MACE-MPA-0 (machine-learned potential) predicts that TiO₂-II (-1% uniaxial strain along [001]) has a strain-induced change in total energy of 0.787 meV atom⁻¹ and an applied uniaxial stress (σ > 0 for tension) of -2.386 GPa.
r2SCAN meta-GGA gives As1 Br1 Mn2 (P3m1, #156) (at 4 GPa) a magnetization M of 0.0 μ_B/atom.
When unstrained SrTiO3 (cubic perovskite, Pm-3m) is measured, the highest zone-centre phonon is 546 cm⁻¹ (earlier experimental reports). DFT (PBE) gives tausonite (SrTiO₃) (-3% biaxial strain in the (001) plane) (remark: without LO-TO splitting) a highest-frequency Γ mode without LO–TO splitting of 583 cm⁻¹.
Experiment gives Ag2O (Pn-3m) a volume of 17.98 Å³/atom (diffraction). PET-OMat-S (machine-learned potential) gives cubic Ag₂O (Pn3̄m, #224) a cell volume per atom of 19 Å^3/atom.
DFT (PBE) predicts that Al1 In1 N3 Sc1 (P3m1, #156) (remark: doubtful: it includes the strain energy of another functional's geometry) has a formation enthalpy of -0.8 eV per atom.
PET-OMat-S (machine-learned potential) predicts that SnSi5C6 (R3) has a frequency of the lowest Γ-point optical mode (negative values denote imaginary frequencies) of 188.2 cm⁻¹.
r2SCAN meta-GGA gives Ni1 Ru1 Si4 (R3̄m, #166) a D(E) averaged from about 0.2 eV below to about 0.2 eV above EF of 0.341 states/eV per atom.
DFT (PBE) predicts that Hf2 O8 Si1 Sn1 (I4̄m2, #119) (+2.4% uniaxial strain along [110]) has a mean transverse normal strain of -0.870 %.
DFT (PBE) predicts that Al4 As7 Ga3 (R3m, #160) (R3m order with 29% unlike pairs) has a formation enthalpy of -0.4 eV per atom.
In experiments on AlF3 (R-3c), the refractive index is 1.38 (at 589 nm). DFT (PBEsol) gives rhombohedral AlF₃ a frequency of the lowest Γ-point optical mode (negative values denote imaginary frequencies) of 97.29 cm⁻¹, an average high-frequency dielectric constant of 1.980, an orientationally averaged refractive index in the long-wavelength limit of 1.407 and a Δn (ne − no) of 0.001.
PET-OMAD-S (machine-learned potential) predicts that ordered MgSe₀.₂₅Te₀.₇₅ (Cm, #8) (+3% biaxial strain in the (001) plane) has a strain-induced change in total energy of 7.905 meV atom⁻¹ and a mean in-plane stress σ∥ (positive = tensile) of 1.330 GPa.
r²SCAN+D3(BJ) predicts that Cd1 Sn1 Zn2 (F4̄3m, #216) has a mean carrier speed at the Fermi energy of 10.99 10⁵ m/s.
DFT (PBE) gives C2 Ge2 Pb1 Si3 (P3m1, #156) a formation enthalpy of 0.2 eV per atom.
PBEsol+SOC gives an atomically thin sheet of Ga1 Te1 an IP of 5.2 eV.
vdW-DF-cx gives Nb1 O4 W1 (P6̄m2, #187) a D(E) averaged from about 0.2 eV below to about 0.2 eV above EF of 0.423 states/eV per atom.
As measured, In0.5Al0.5N (alloy, wurtzite, P63mc) has an optical gap of 2.56 eV (film, sputtered on sapphire, degenerate n-type 10^20-10^21 cm-3, Burstein-Moss shifted). DFT (PBE) predicts that ordered In₀.₅Al₀.₅N (R3m, #160) (+1.6% uniaxial strain along [0001]) has a calculated band gap Eg of 0.4 eV.
PBE+D3 gives ordered Cd₀.₅Hg₀.₅I₂ (P4̄m2, #115) (-1.5% biaxial strain in the (001) plane) a strain-induced change in total energy of 1.369 meV atom⁻¹ and a mean in-plane stress σ∥ (positive = tensile) of -0.351 GPa.
HSE06 hybrid DFT predicts that Co1 Li2 O4 Ti1 (P1̄, #2) has a maximum atom-resolved spin moment of 2.560 μ_B.
PBEsol+D3 predicts that O3 Si1 Zn1 (Imm2, #44) has a CBM effective mass of 0.34 m0.
DFT (PBEsol) predicts that Ge1 O8 Si2 Sn1 (Pmmm, #47) has a formation enthalpy of -2.2 eV per atom.
PBE+D3(BJ) gives 3R-WS₂ (R3m, #160) (-4.5% biaxial strain in the (0001) plane, other dimensions held) a frequency of the lowest Γ-point optical mode (negative values denote imaginary frequencies) of 305.5 cm⁻¹.
optB88-vdW predicts that Mg4SnSiO8 (F-43m) has a ν (Hill average) of 0.273, a longitudinal wave speed cL in a polycrystal of 7.915 km/s, an isotropic aggregate VS of 4.426 km/s and a θD^el of 663.5 K.
DFT (PBE) predicts that ordered Cd₀.₅Zn₀.₅O (R3m, #160) (+3% uniaxial strain along [0001]) has a cell volume per atom of 15 Å^3/atom.
DFT (PBE) predicts that La1 O3 Y1 (P3m1, #156) has a cell volume per atom of 15 Å^3/atom.
DFT (PBE) gives Ni2 Pt1 Si4 Ti1 (Pm, #6) (on the lattice of ZrPtNi2Si4) a D(E) averaged from about 0.2 eV below to about 0.2 eV above EF of 0.420 states/eV per atom.
DFT (PBE) gives C1 N3 Nb1 Ta3 (Cm, #8) (at 12 GPa) a D(E) averaged from about 0.2 eV below to about 0.2 eV above EF of 0.311 states/eV per atom.
DFT (PBEsol) predicts that Cu3 Ni3 Sn2 (Pm, #6) (at 2.5 GPa) has a distance from tin to the furthest atom in its first coordination sphere of 2.715 angstrom and a volume change of -1.483 %.
DFT (PBEsol) gives Fe (Fm3̄m, #225) (remark: doubtful) a D(E) averaged from about 0.2 eV below to about 0.2 eV above EF of 1.601 states/eV per atom and a mean carrier speed at the Fermi energy of 3.779 10⁵ m/s.
PBE+D3(BJ) predicts that Br2 Cs1 I1 Sn1 (Amm2, #38) (+2% uniaxial strain along [001]) has a strain-induced change in total energy of 1.248 meV atom⁻¹ and an applied uniaxial stress (σ > 0 for tension) of 0.465 GPa.
WC gives C3 Ge3 Pb1 Si5 (P3m1, #156) (+2.25% uniaxial strain along [1-100]) a D(E) averaged from about 0.4 eV below to about 0.4 eV above EF of 0.109 states/eV per atom.
r2SCAN meta-GGA predicts that Cs1 F5 Mn1 Rb2 (P4/mbm, #127) has a maximum atom-resolved spin moment of 4.520 μ_B.
PBE+D3(BJ) gives Mo1 Se8 V1 W2 (P6̄m2, #187) a D(E) averaged from about 0.4 eV below to about 0.4 eV above EF of 0.172 states/eV per atom, a spin polarization near the Fermi level of -21.80 % and a maximum atom-resolved spin moment of 0.833 μ_B.